Na2HPO4 (P21), oxygen-site fluorine (site 4 of 4), 1 out of 16 by DFT (r2SCAN) -> lattice constant a 5.556 Å, lattice constant b 6.896 Å, lattice constant c 5.513 Å, mean distance from the doped site to its nearest neighbour 1.666 Å, change in volume per atom 5.512 %
InAlSb2 (P-4m2), neutral antimony-site vacancy, biaxially strained by +1% in the (001) plane, supercell of 32 atoms, pure-element chemical potentials by DFT-PBEsol (remark: doubtful) -> defect formation energy 2.68 eV
In2Ga4P3As3 (P3m1), indium-site magnesium (next to 4 As), 1 out of 6 by PBE+D3(BJ) -> computed gap between filled and empty levels 0.000 eV
geikielite (MgTiO3) (R-3), (11-20)-oriented surface, 5.1 Å thin film by PET-OMAD-S (machine-learned potential) -> surface energy 1.25 J/m2
MnFeNi(11-20) surface (P3m1), 6.1 Å thin film by DFT-PBE (remark: doubtful) -> density of states within about 0.2 eV of the Fermi level 1.596 states/eV per atom
CoPtCu5(010) surface (Cm), 5.2 Å thin film by DFT-PBEsol -> surface energy 2.03 J/m2
Al2O3 (Pbcn), (100) surface, 10.6 Å film by DFT (LDA) -> ionization energy 6.40 eV
rock-salt NaBr (Fm-3m), sodium-site lead, 1 out of 16 by PBE+D3(BJ) -> net spin moment of the cell 0.998 μB, largest spin moment on one atom 0.510 μB
MnFePdNi(110) surface (P4mm), 3.8 Å thin film by DFT-PBEsol -> net moment 2.03 μB/atom
ferroelectric LiTaO3(11-20) surface, 7.8 Å thin film by DFT-PBE -> ionization energy 6.99 eV
MnAsO4 (Cmcm) by DFT (LDA) (remark: doubtful: it includes the strain energy of another functional's geometry) -> energy of formation -1.51 eV/atom
HgZnSSe(11-20) surface (R3m), 8.1 Å thin film by DFT (r2SCAN) -> ionization energy 5.93 eV
Fe2Co2NiPt3 (I4mm) by PET-OMat-S (machine-learned potential) -> energy of formation -0.08 eV/atom
Ag10SbPS8 (Cm) by HSE06+D3(BJ)-ATM (remark: doubtful: it includes the strain energy of another functional's geometry) -> energy of mixing from Ag5SbS4 and Ag5PS4 in the Cmc21 structure 2.766 meV/atom
In4Te2SeS (Pm), free-standing 2D crystal, 2 monolayers by PBE+D3(BJ) -> ionization energy 5.30 eV
CaBe2AsP (C2/m) by DFT-PBE -> bulk modulus 76 GPa
Ti5Pd3Si8 (Pm) by DFT-PBEsol -> lattice constant a 6.330 Å, lattice constant b 3.723 Å, lattice constant c 9.819 Å
WMo2Si6(001) surface (C222), 13.2 Å thin film by DFT-PBE -> work function 4.18 eV
HfTiO4 (P21/c) by DFT (LDA) (remark: doubtful: it includes the strain energy of another functional's geometry) -> energy of formation -3.64 eV/atom; vs experiment: HfTiO4 (orthorhombic alpha-PbO2 type, disordered, Pbcn): formation enthalpy -2034 kJ/mol, or -3.513 eV/atom (powder, 298 K, oxide-melt solution calorimetry with tabulated oxide enthalpies)
Pd2GeSi (Pmn21) by SevenNet-0 (machine-learned potential) -> volume 15.7 Å³/atom
δ-TiH2(111) surface, 15.3 Å thin film by DFT-PBE -> work function 4.14 eV
AlN by DFT-PBE (remark: doubtful: it includes the strain energy of another functional's geometry) -> energy of formation -1.40 eV/atom; vs experiment: formation enthalpy -318 kJ/mol, or -1.648 eV/atom (hexagonal, 298 K)
Pt2SSe3, free-standing 2D crystal by DFT-PBEsol (remark: doubtful) -> electron affinity 4.56 eV
TaNbP2(010) surface (Pmm2), 5.0 Å thin film by DFT (r2SCAN) -> surface energy 2.83 J/m2
Na3SbSe3S (R3m) by PET-OMat-S (machine-learned potential) -> energy of formation -0.74 eV/atom
Mo6PtAl (Pm-3), platinum-site gold, 1 out of 4 by PET-OMat-S (machine-learned potential) -> substitution energy 1.42 eV
CuPt-type InGaAs2(11-20) surface, 4.2 Å thin film by DFT-PBEsol -> electron affinity 3.65 eV
InAlCO (P3m1) by DFT-PBEsol (remark: doubtful) -> density of states within about 0.4 eV of the Fermi level 0.113 states/eV per atom
WGeSi (I4mm), (110) surface, 6.9 Å film by DFT-PBEsol -> surface energy 2.21 J/m2
Ta3Ga2 (P4/mbm), gallium-site silicon, x_Si = 25% by DFT (r2SCAN) -> density of states within about 0.4 eV of the Fermi level 0.294 states/eV per atom
LiMnPO4(100) surface (I-4), 9.7 Å thin film by DFT-PBEsol -> largest spin moment on one atom 3.839 μB
gamma-Ni2SiO4, silicon-site antimony, 1 out of 4 by DFT-PBEsol -> lattice constant a 8.164 Å, mean distance from the doped site to its 4 nearest neighbours 1.997 Å, change in volume per atom 5.420 %